DFT results

| compound | symmetry | system | method | remark | result | lab value |
|---|---|---|---|---|---|---|
| SnGe3 | P-4m2 | +2% biaxial strain in the (110) plane | r2SCAN meta-GGA | - | volume 26.4 Å³ per atom | - |
| diniobium pentoxide | Pmm2, #25 | - | DFT (PBEsol) | - | calculated smallest direct gap 2.092 eV | Nb2O5 (orthorhombic, Pbam): band gap = 3.5 eV |
| ordered Hf0.5Zr0.5O2 | P-4m2, #115 | - | GW (G0W0@PBE) | - | calculated smallest direct gap 6.048 eV | - |
| Ag2CeAs2 | P-3m1, #164 | -1% biaxial strain parallel to (10-10) | PET-OMat-S+D3(BJ) (machine-learned potential) | - | volume 21.0 Å³ per atom | - |
| ordered Sr0.5Ba0.5TiO3 | Amm2, #38 | - | r2SCAN meta-GGA | - | energy of formation -3.43 eV per atom | - |
| dicopper selenide | Pn-3m, #224 | - | DFT-LDA | doubtful | hole mass (harmonic mean over directions) 0.626 m_e | Cu2Se (phase not stated): hole mass = 0.5 m_e (300 K, approximate) |
| Ag2CoSn | Pm | - | DFT (PBE) | - | energy of formation 0.18 eV per atom | - |
| Mg5ZnO6 | P2/m, #10 | sheared by +0.75% between the [001] and [100] axes | PET-OMat-S (machine-learned potential) | - | energy relative to the unstrained cell 0.163 meV/atom; shear stress 0.706 GPa | - |
| CsRbI2 | P4/mmm | - | AM05 | - | energy of formation -1.54 eV per atom | - |
| disodium peroxide | P-62m, #189 | - | MACE-MPA-0 (machine-learned potential) | - | volume 13.3 Å³ per atom | volume = 12.40 Å³/atom (diffraction) |
| Zr2CSi | Pmmn, #59 | - | SCAN | doubtful: it includes the strain energy of another functional's geometry | energy of formation -0.74 eV per atom | - |
| In5GaTe6 | - | two-dimensional (2D) nanosheet | HSE06@PBE | - | electron affinity 3.74 eV | - |
| Li2PdH4 | I4/mmm | -1.5% biaxial strain in the (001) plane | DFT (PBE) | - | lowest optical phonon at the zone centre (negative if imaginary) 214.7 cm⁻¹; mean electronic relative permittivity 4.904 | - |
| Mn2FeNi | P4/mmm, #123 | -1.5% biaxial strain parallel to (100) | DFT (PBEsol) | - | lattice constant c 5.511 Å; density 8.376 g/cm³; mean distance to the nearest neighbour 2.427 Å; shortest distance from Ni to its first shell of neighbours 2.456 Å; longest distance from Ni to its first shell of neighbours 2.456 Å; strain normal to the (100) plane 2.064 % | - |
| Cu3PS2Se2 | C2, #5 | sheared by +2.25% between the [100] and [010] axes | DFT (PBEsol) | - | lowest optical phonon at the zone centre (negative if imaginary) 59.96 cm⁻¹ | - |
| Ti4Pt3RuSi8 | Pm, #6 | - | PET-OMat-S (machine-learned potential) | - | shear modulus (Hill average) 42.71 GPa; Young's modulus (Hill average) 115.8 GPa | - |
| AgCu2Ga | F-43m, #216 | - | DFT (PBEsol) | - | volume 13.6 Å³ per atom | - |
| Mo2TiS5Se | P3m1, #156 | - | rVV10 | doubtful: it includes the strain energy of another functional's geometry | energy of formation -0.97 eV per atom | - |
| InCr3O4Cl4 | - | two-dimensional (2D) nanosheet | DFT (PBEsol) | doubtful | electron affinity 4.55 eV | - |
| TiRuSi2 | P4/mmm, #123 | - | DFT-LDA | - | density of states within about 0.2 eV of the Fermi level 0.580 states/eV per atom; mean Fermi velocity 4.618 10⁵ m/s | - |
| Cs3CoBr5 | I4/mcm, #140 | nonmagnetic calculation | DFT (PBEsol) | - | volume 36.7 Å³ per atom | Cs3CoBr5 (I4/mcm): volume = 37.39 Å³/atom (diffraction) |
| W2MoSi6 | C222, #21 | - | r2SCAN meta-GGA | - | volume 13.3 Å³ per atom | - |
| GaAl2N3 | P3m1, #156 | +2% strain applied along the [0001] axis | DFT (PBE) | doubtful | hole mass (harmonic mean over directions) 0.545 m_e | - |
| γ′-Cu3Al | - | +1% biaxial strain parallel to (010) | DFT (PBE) | - | volume 12.7 Å³ per atom | - |
| TaW | Cmmm, #65 | -3% strain applied along the [010] axis | r2SCAN meta-GGA | - | volume 16.7 Å³ per atom | - |
| CaGa4O7 | C2/c, #15 | - | DFT (PBE) | - | volume 14.1 Å³ per atom | volume = 13.36 Å³/atom (diffraction) |
| BAlPSb | P3m1 | - | MACE-MPA-0 (machine-learned potential) | - | energy of formation 0.08 eV per atom | - |
| cubic zinc telluride | - | - | PET-OMat-S+D3(BJ) (machine-learned potential) | without LO-TO splitting | top optical phonon 179 cm⁻¹ | highest zone-centre phonon = 177 cm⁻¹ (zinc blende, single crystal, 300 K, off-resonance Raman) |
| InGa2BN4 | Cm, #8 | - | DFT (PBE) | - | volume 11.1 Å³ per atom | - |
| ordered Ge0.75Si0.25 | P-6m2, #187 | - | DFT (PBEsol) | - | energy of formation 0.02 eV per atom | - |
| hexagonal diamond elemental silicon | P63/mmc, #194 | - | DFT-LDA | - | lowest optical phonon at the zone centre (negative if imaginary) 94.88 cm⁻¹ | - |
| B4N3P | Imm2, #44 | - | PBE+D3(BJ) | - | mean electron mass 0.34 electron masses | - |